Simulation summary

[PET-MAD-S 1.6 (machine-learned potential)] trigonal Zn2HgCd3Te6 (P3m1, #156): min. optical phonon freq. at Γ (imag. as negative) = 14.44 cm^-1
[AM05] monoclinic Sn2Cu5Pd (Pm, #6), uniaxially strained by -0.5% along [100]: DOS within ~0.2 eV of EF = 0.311 states/eV per atom
[LDA] cubic SnPdAu2 (Fm-3m, #225): enthalpy of formation = -0.16 eV atom⁻¹
[r²SCAN] orthorhombic ordered Sn0.25Ge0.25Si0.5O2 (Imm2, #44): length of lattice vector a = 6.147 angstrom, length of lattice vector b = 6.307 angstrom, c = 5.740 angstrom, D_calc = 5.604 g/cm³, mean nearest-neighbour distance = 1.802 angstrom, shortest Ge–neighbor distance in the first coordination shell = 1.874 angstrom
[MACE-MPA-0 (machine-learned potential)] trigonal LiYOSe (P3m1, #156) (remark: without LO-TO splitting): highest optical phonon frequency at Γ = 475 cm^-1
[HSE06@PBE] GaAl5P5N (Cm): calculated minimum direct band gap = 1.605 eV
[PET-MAD-S 1.6 (machine-learned potential)] trigonal CdSiMoO6 (P312, #149): bulk modulus K = 148 GPa
[r²SCAN+rVV10] B1 MgSe: calculated minimum direct band gap = 3.469 eV; vs expt.: MgSe (zinc blende, F-43m): band gap = 4.05 eV (300 K)
[PBE] orthorhombic BaGe (Cmcm, #63), uniaxially strained by -2% along [001] (remark: doubtful: it includes the strain energy of another functional's geometry): strain energy = 7.661 meV per atom
[PBEsol] Si2GeSn (P3m1), -0.75% uniaxial strain along [1-100]: V/N = 23.8 Å³/atom
[LDA] hexagonal Al6CuNi (P-6m2, #187): V/N = 14.4 Å³/atom
[PBE+D3(BJ)] rhombohedral Sb2Se3 (R-3m, #166): D_calc = 6.074 g/cm³, mean nearest-neighbour distance = 2.836 angstrom, length of lattice vector a = 4.024 angstrom, c = 28.10 angstrom, ⟨d⟩ from the Sb site to its 6 NNs = 2.889 angstrom; vs expt.: Sb2Se3 (R-3m): a = 4.02 Å (film, 15 nm, RHEED); Sb2Se3 (orthorhombic, Pnma): density = 5.81 g/cm³
[PBE] MnCu2Br6, two-dimensional crystal, biaxial in-plane strain ε = +1.5%: maximum atom-resolved spin moment = 3.380 μ_B, strain energy = 0.894 meV per atom, average in-plane stress σ2D (+ tensile, − compressive) = 0.266 N/m
[revTPSS] tetragonal SnZrPb2O6 (P4mm, #99) (remark: doubtful: it includes the strain energy of another functional's geometry): enthalpy of formation = -2.03 eV atom⁻¹
[rVV10] ZrSnTe4 (P-3m1), +0.5% biaxial strain in the (0001) plane: V/N = 32.8 Å³/atom
[PBE+D3(BJ)] tetragonal NaSb2NbO6 (P4mm, #99), under an applied pressure of 1 GPa: harmonic average of the effective mass of holes over crystal directions = 1.087 mₑ